Computed values

pyrite-type NiSe₂ (Pa3̄, #205) by BEEF-vdW → volume 18.2 Å³ per atom [expt.: volume = 17.65 Å³/atom (diffraction)]
rock-salt CsF by PBE+D3 → volume 27.7 Å³ per atom [expt.: volume = 27.11 Å³/atom (diffraction)]
C14 CaMg₂ by AM05 → volume 27.8 Å³ per atom [expt.: volume = 28.62 Å³/atom (diffraction)]
Cs2In2(Te4O10)(TeO3)2 (P-1) by PBE+D3 → volume 18.2 Å³ per atom [expt.: volume = 17.95 Å³/atom (298 K, diffraction)]
LuNiSi₃ (Cmmm, #65) by r2SCANh → volume 15.6 Å³ per atom
wurtzite MgTe (P63mc) by r2SCAN+rVV10 → volume 33.4 Å³ per atom [expt.: volume = 33.00 Å³/atom (diffraction)]
α-F₂HK by revTPSS → volume 14.1 Å³ per atom [expt.: volume = 13.68 Å³/atom (diffraction)]
B₄W (P6₃/mmc, #194) by optB88-vdW → volume 8.4 Å³ per atom
Al₃F₁₄Na₅ (P4/mnc, #128) by B3LYP → volume 11.9 Å³ per atom [expt.: volume = 11.63 Å³/atom (diffraction)]
Si₂Zr (Cmcm, #63) by PET-OMat (a learned potential that was trained on PBE), at its own relaxed structure and not DFT's → volume 16.8 Å³ per atom [expt.: volume = 16.79 Å³/atom (diffraction)]
Ir3Ge7-type Mo₃Sb₇ by revPBE → volume 22.9 Å³ per atom
Sr2Bi2O5 (Pnma) by HSE06 → volume 19.2 Å³ per atom
zircon-type NdO₄V by revTPSS → volume 14.6 Å³ per atom [expt.: volume = 14.39 Å³/atom (diffraction)]
calcite-type CMgO₃ by vdW-DF-cx → volume 9.4 Å³ per atom [expt.: volume = 9.32 Å³/atom (diffraction)]
LuN (Fm3̄m, #225) by r²SCAN → volume 13.4 Å³ per atom [expt.: volume = 13.53 Å³/atom (diffraction)]
B₃KO₉Zn₄ (P2/c, #13) by optB88-vdW → volume 12.7 Å³ per atom [expt.: volume = 12.70 Å³/atom (diffraction)]